Computed values

formula; space group; system; lab value; functional; remark; result
Ga3InP4; Cm; -; -; r²SCAN+D3(BJ); doubtful: it includes the strain energy of another functional's geometry; formation enthalpy -0.4 eV atom⁻¹
Ni; -; -; shear modulus 77 GPa (approximate), Young's modulus 205 GPa (fcc, polycrystal), C11 246.5 GPa (cubic, single crystal, 298 K), C12 150 GPa (10 MHz pulse-echo), C44 122 GPa (fcc, single crystal); PET-OMat-S (machine-learned potential); -; "GH 93.10 GPa; Hill Young's modulus EH 242.8 GPa; elastic stiffness coefficient c11 283.6 GPa; elastic stiffness coefficient c12 168.2 GPa; elastic stiffness coefficient c44 128.3 GPa"
Na2BeSiO4; Pc; -; -; PBE+D3(BJ); -; effective mass of electrons 0.46 m₀
LaBrCl2; Pm; +1.5% uniaxial strain along [100]; -; DFT (PBEsol); -; computed E_gap 3.7 eV
MgHgS2; R3m; -; -; MACE-MPA-0 (machine-learned potential); -; lowest optical-branch frequency at the BZ center (negative for an imaginary mode) 49.02 cm⁻¹
LiNbO3; C2/m; -; LiNbO3 (rhombohedral, R3c): formation enthalpy -1342 kJ/mol, or -2.782 eV/atom (powder, 298 K, oxide melt solution calorimetry with thermochemical cycle); WC; doubtful: it includes the strain energy of another functional's geometry; formation enthalpy -2.6 eV atom⁻¹
SrCrSbO4; Pnma; -; -; r2SCAN meta-GGA; -; largest local magnetic moment (spin contribution) 2.780 Bohr magnetons
Co5AgNi4; P3m1; -; -; DFT (PBE); -; magnetic moment 1.1 μB/atom